{"compound": "FeAs4", "space_group": "C2/c", "system": "+3% biaxial strain in the (100) plane", "method": "PBE0", "remark": "doubtful: the step to a band edge, which was taken from another method's bands, may not hold here", "theoretical minimum direct band gap [eV]": 2.471}
{"compound": "YScPb", "space_group": "I4/mmm", "method": "DFT (PBE)", "min. optical phonon freq. at Γ (imag. as negative) [cm^-1]": 56.82}
{"compound": "ZnSnN2", "space_group": "P-6m2", "method": "DFT (LDA)", "mean density of states in a window of roughly ±0.2 eV centred on E_F [states/eV per atom]": 0.158}
{"compound": "Cu3GeO4", "space_group": "Cm", "system": "keeping the Sn3GeO4 lattice", "method": "DFT (PBE)", "net magnetic moment μ [Bohr magnetons per atom]": 0.04}
{"compound": "MoCo2Ge", "space_group": "Fm-3m", "method": "PET-OMat-S (machine-learned potential)", "min. optical phonon freq. at Γ (imag. as negative) [cm^-1]": 102.9}
{"compound": "ZrSnS4", "space_group": "P2/m", "system": "under uniaxial strain of -1% in the [001] direction", "method": "PBE+D3(BJ)", "longest S–neighbour distance in the first coordination sphere [Å]": 2.630, "avg. transverse strain ε_T [%]": 0.346}
{"compound": "beta-Si3N4", "space_group": "P63/m", "system": "-1.5% equibiaxial strain in (0001)", "method": "GFN1-xTB (tight binding)", "atomic volume [Å3/atom]": 11.1, "expt.": "unstrained Si3N4 (P63/m): volume = 10.39 Å³/atom (200 K, diffraction)"}
{"compound": "TaWCrC", "space_group": "P-3m1", "system": "under uniaxial strain of +2.4% in the [0001] direction", "method": "vdW-DF-cx", "theoretical band gap [eV]": 0.00}
{"compound": "In2GaSb3S9", "system": "sheet", "method": "HSE06@PBE", "theoretical minimum direct band gap [eV]": 1.914}
{"compound": "8H-ZnS", "system": "under uniaxial strain of +1% in the [0001] direction", "method": "DFT (r2SCAN)", "theoretical minimum direct band gap [eV]": 2.682, "expt.": "unstrained ZnS (8H, P63mc): band gap = 3.83 eV"}
{"compound": "4H-SiC", "system": "9 GPa", "method": "DFT (PBEsol)", "atomic volume [Å3/atom]": 9.9, "expt.": "SiC (R3m) at ambient pressure: volume = 10.36 Å³/atom (diffraction)"}
{"compound": "Zr3Mo2N5", "space_group": "R-3m", "method": "WC", "mean density of states in a window of roughly ±0.2 eV centred on E_F [states/eV per atom]": 0.493}
{"compound": "MgZnGaAl3O8", "space_group": "R3m", "method": "PET-OMat-S (machine-learned potential)", "atomic volume [Å3/atom]": 10.0}
{"compound": "HfTaV4N6", "space_group": "P3m1", "method": "DFT (PBE)", "mean density of states in a window of roughly ±0.4 eV centred on E_F [states/eV per atom]": 0.724}
{"compound": "CaMgNb2P4", "space_group": "P4/mmm", "method": "DFT (PBE)", "theoretical density [g/cm^3]": 4.311, "average nearest-neighbor distance [Å]": 2.603, "unit cell dimension a [Å]": 5.261, "cell parameter along the c axis [Å]": 5.205, "mean distance between the niobium site and the 6 closest atoms [Å]": 2.621}
{"compound": "Ge2BiSb3Te4Se4", "space_group": "Cm", "method": "DFT (PBE)", "remark": "doubtful: it includes the strain energy of another functional's geometry", "enthalpy of formation [eV atom⁻¹]": -0.06}
{"compound": "Sr2TiPbO6", "space_group": "I4/m", "method": "PBE+U", "theoretical minimum direct band gap [eV]": 1.190}
{"compound": "HfZrSnO6", "space_group": "P3m1", "method": "SevenNet-0 (machine-learned potential)", "min. optical phonon freq. at Γ (imag. as negative) [cm^-1]": 85.86}
{"compound": "MnN", "space_group": "I-4m2", "system": "-0.75% biaxial strain in the (001) plane", "method": "DFT (PBE)", "relative change in the (001) interplanar spacing [%]": 1.049}
{"compound": "YSc2AlN4", "space_group": "C2/m", "system": "+2% equibiaxial strain in (100)", "method": "DFT (PBE)", "unit cell dimension a [Å]": 10.53, "b-axis length [Å]": 3.263, "cell parameter along the c axis [Å]": 5.703, "theoretical density [g/cm^3]": 4.502, "average nearest-neighbor distance [Å]": 2.214, "minimum first-shell distance around Y [Å]": 2.357}
{"compound": "PbCdS2", "space_group": "Cm", "method": "rev-vdW-DF2", "remark": "doubtful: this method may have relaxed the cell to another structure than the given one", "theoretical minimum direct band gap [eV]": 1.293}
{"compound": "HfSnO4", "space_group": "I41/a", "system": "8 GPa", "method": "DFT (PBEsol)", "atomic volume [Å3/atom]": 10.8}
{"compound": "Ag4HfS4", "space_group": "I-42m", "method": "DFT (PBE)", "hole effective mass (harmonic mean over directions) [mₑ]": 2.018}
{"compound": "CsLiCoF4", "space_group": "P4/mmm", "system": "4.5 GPa", "method": "PBEsol+U", "remark": "doubtful", "net magnetic moment μ [Bohr magnetons per atom]": 0.00}